{"compound": "3R-AgNiO₂", "space_group": "R3̄m", "method": "PBEsol", "volume per atom [Å^3/atom]": 11.1, "experiment": "volume 11.45 Å³/atom (diffraction)"}
{"compound": "CuMg₂InS₄", "space_group": "I4̄2m", "method": "r2SCAN", "formation energy [eV atom⁻¹]": -1.13}